Computed values

[DFT-r2SCAN] ZnKSb in P-6m2: cell volume per atom = 31.5 Å³/atom [lab value: ZnKSb (P63/mmc): volume = 31.24 Å³/atom (diffraction)]
[r²SCAN+rVV10] Bi2CaO5 in Pbca: cell volume per atom = 15.1 Å³/atom
[DFT-r2SCAN] GaMnSm3S7 in P63: cell volume per atom = 21.6 Å³/atom
[DFT-HSE06] hafnium titanate in P21212: cell volume per atom = 11.2 Å³/atom
[PBE0] Sr2Na3SbO6 in C2/m: cell volume per atom = 14.5 Å³/atom
[DFT-r2SCAN] Sn2PtBa in Cmcm: cell volume per atom = 27.6 Å³/atom
[r²SCAN+U] Mn2CdCuO6 in C2/m: cell volume per atom = 11.9 Å³/atom
[r²SCAN+rVV10] SnMnCs2Te4 in Fddd: cell volume per atom = 41.0 Å³/atom [lab value: volume = 41.67 Å³/atom (diffraction)]
[DFT-r2SCAN] Ni6ZnSb in Fm-3m: cell volume per atom = 11.8 Å³/atom
[r²SCAN+U] scheelite-type sodium cerium molybdate in I-4: cell volume per atom = 13.6 Å³/atom
[DFT-r2SCAN] AlCoFe2 in P4/nmm: cell volume per atom = 11.7 Å³/atom
[r²SCAN+rVV10] Ga2Te2Se in Cc: cell volume per atom = 29.5 Å³/atom